Computed values

Task: estimate the DFT-LDA result for a 2D slab of SnZrS2Se2 (Pmn2_1) (1L).
Answer: valence band maximum below the vacuum level 6.5 eV

Task: estimate the r2SCAN meta-GGA result for the (100) surface of TiV6Mn2 (C2/m) (8.8 Å film).
Answer: density of states N(E) averaged over approximately E_F ± 0.2 eV 1.199 states/eV per atom

Q: What does r2SCAN meta-GGA give for the nickel antimonide NiSb2 (Pa-3)?
A: The a-axis length is 6.273 Å, the density is 8.132 g/cc, the average nearest-neighbor distance is 2.590 Å and the closest atom–atom distance is 2.590 Å.
As measured, NiSb2 (marcasite, Pnnm) has a density of 7.979 g/cm³ (298 K).

Task: estimate the DFT-LDA result for a (110) thin film of potassium sodium phosphide KNa2P (≈8-Å-thick layer with the outermost Na substituted by Li, indices in the ordered crystal's lattice basis).
Answer: E_vac − E_CBM 2.6 eV

Task: estimate the HSE06 hybrid DFT result for a neutral Pt antisite on the Au site in PtAu intermetallic (P4/nmm) (Pt-rich limit, 36-atom supercell) (remark: doubtful: it includes the strain energy of another functional's geometry).
Answer: energy of formation 0.2 eV

Q: What does HSE12s give for the (100) surface of yttrium bismuth telluride Y4BiTe3 (I4/mmm) (t_film = 12.2 Å)?
A: The density of states N(E) averaged over approximately E_F ± 0.2 eV is 0.458 states/eV per atom.

Task: estimate the r2SCAN meta-GGA result for Rh substituting for Mo in A15 Mo3Si (Pm-3n) (1 in 24).
Answer: ΔE_sub 0.7 eV

Q: What does r2SCAN meta-GGA give for Bi3Ga2AlCs3H3 (R3)?
A: The calculated VBM–CBM gap is 0.3 eV.

Task: estimate the WC result for a substitutional Bi impurity at the Si site in CdLi2SiO4 (Pmn2_1) (1 of 4 replaced).
Answer: calculated width of the largest electronic gap close to E_F 1.316 eV and calculated occupied-unoccupied gap 0.000 eV

Q: What does EAM (force field) give for FeNi5 intermetallic (P4/mmm)?
A: The lowest zone-center optical phonon frequency (negative if imaginary) is 122.8 cm⁻¹.

Q: What does r2SCAN meta-GGA give for Mg2NH (Fd-3m)?
A: The electron effective mass m* is 0.41 m_e.

Task: estimate the HSE06 hybrid DFT result for Mn2Cu2N (P4/mmm).
Answer: calculated VBM–CBM gap 0.0 eV

Q: What does GAM give for TaRuNi4 intermetallic (F-43m)?
A: The density of states N(E) averaged over approximately E_F ± 0.4 eV is 1.292 states/eV per atom, the spin polarization ratio near the Fermi energy is -26.94 % and the largest on-site spin moment is 0.546 μB.

Task: estimate the PET-OMat-S (machine-learned potential) result for Sc4Pd2Ag intermetallic (R-3m) (remark: without LO-TO splitting).
Answer: top zone-centre optical mode 226 cm⁻¹

Task: estimate the DFT (PBEsol) result for Sr2CaAg6 intermetallic (P6/mmm).
Answer: lowest zone-center optical phonon frequency (negative if imaginary) 47.49 cm⁻¹

Q: What does r2SCAN meta-GGA give for a neutral In vacancy (site 4 of 4) in AlIn2PAs2 (P1) (pure-element reservoirs, 24-atom supercell) (remark: doubtful: it includes the strain energy of another functional's geometry)?
A: The energy of formation is 4.1 eV.

Q: What does DFT (PBEsol) give for SmAgPb intermetallic (P6_3mc)?
A: The a-axis length is 4.892 Å, the unit-cell edge length c is 7.371 Å, the density is 10.12 g/cc, the average nearest-neighbor distance is 2.983 Å and the closest atom–atom distance is 2.860 Å.

Q: What does DFT (PBEsol) give for C substituting for N in GaAl3N4 (I-42m) (1 in 20)?
A: The total spin magnetic moment of the cell is 1 μB and the largest on-site spin moment is 0.374 μB.

Q: What does HSE12s give for the barium magnesium yttrium selenide Ba3MgY3Se8 (R-3m)?
A: The density of states N(E) averaged over approximately E_F ± 0.4 eV is 0.203 states/eV per atom.

Q: What does DFT (PBEsol) give for a substitutional Pd impurity at the Zr site in barium zirconium oxide BaZrO3 (I4/mcm) (1 of 6 replaced)?
A: The calculated width of the largest electronic gap close to E_F is 1.084 eV and the calculated occupied-unoccupied gap is 1.084 eV.
Experiment gives undoped BaZrO3 (perovskite, Pm-3m) a band gap of 5.0 eV (powder, optical spectroscopy).

Q: What does r²SCAN+rVV10 give for the (110) surface of Ti4RuFe3 (P4/mmm) (4.2 Å film)?
A: The density of states N(E) averaged over approximately E_F ± 0.2 eV is 1.141 states/eV per atom.

Q: What does HSE06 hybrid DFT give for Al10Cu2MoFeLa2 (C2) (remark: doubtful: it includes the strain energy of another functional's geometry)?
A: The enthalpy of formation is -0.3 eV per atom.

Task: estimate the DFT-LDA result for a substitutional Ge impurity at the In site in indium aluminum antimonide InAl5Sb6 (P3m1) (1 of 4 replaced) (remark: doubtful: it includes the strain energy of another functional's geometry).
Answer: ΔE_sub 1.0 eV

Q: What does r²SCAN+rVV10 give for NbCrCo intermetallic (Amm2)?
A: The density of states N(E) averaged over approximately E_F ± 0.4 eV is 1.122 states/eV per atom.

Task: estimate the v2-sregTM result for a substitutional Mo impurity at the I site (site 2 of 4) in AuNaI4O12 (P1) (1 of 8 replaced).
Answer: total spin magnetic moment of the cell 1.021 μB and largest on-site spin moment 0.495 μB

Task: estimate the r2SCAN meta-GGA result for the (010) surface of WAlO4 (Cmmm) (6.6 Å film).
Answer: vacuum work function 5.3 eV

Q: What does HSE06 hybrid DFT give for Au2K4PSb (Amm2)?
A: The a-axis length is 6.543 Å, the cell length b is 10.24 Å, the unit-cell edge length c is 7.611 Å, the density is 4.579 g/cc, the average nearest-neighbor distance is 2.935 Å and the mean bond length at the Sb site for 2-fold coordination is 2.664 Å.

Task: estimate the r2SCAN meta-GGA result for Sc3Cu intermetallic (Immm).
Answer: a-axis length 3.372 Å, cell length b 4.827 Å and unit-cell edge length c 10.22 Å

Q: What does HSE06 hybrid DFT give for a neutral vanadium vacancy (site 1 of 2) in vanadium hafnium tantalum carbide V2HfTa2C5 (R3m) (40 atoms per supercell)?
A: The density of states N(E) averaged over approximately E_F ± 0.4 eV is 0.266 states/eV per atom.

Task: estimate the r²SCAN-L result for a substitutional Ga impurity at the Pt site in Cu3Au-type Pt3Mn (1 of 24 replaced).
Answer: density of states N(E) averaged over approximately E_F ± 0.4 eV 0.689 states/eV per atom, spin polarization ratio near the Fermi energy 24.03 %, total spin magnetic moment of the cell 35.44 μB and largest on-site spin moment 3.937 μB

Q: What does r²SCAN+rVV10 give for Y3ScIn4 (P4/mmm)?
A: The density of states N(E) averaged over approximately E_F ± 0.2 eV is 0.495 states/eV per atom.

Task: estimate the DFT (PBEsol) result for the mercury tin sulfide HgSnS (P3m1) (remark: doubtful: it relaxed to a cell whose proportions differ from the given one's by over 8%).
Answer: elastic stiffness constant C44 15.17 GPa, Poisson's ratio (Hill) 0.327, polycrystalline longitudinal sound velocity 2.317 km/s, transverse sound velocity v_t of the polycrystalline aggregate 1.175 km/s and Debye temperature from elastic constants 134.2 K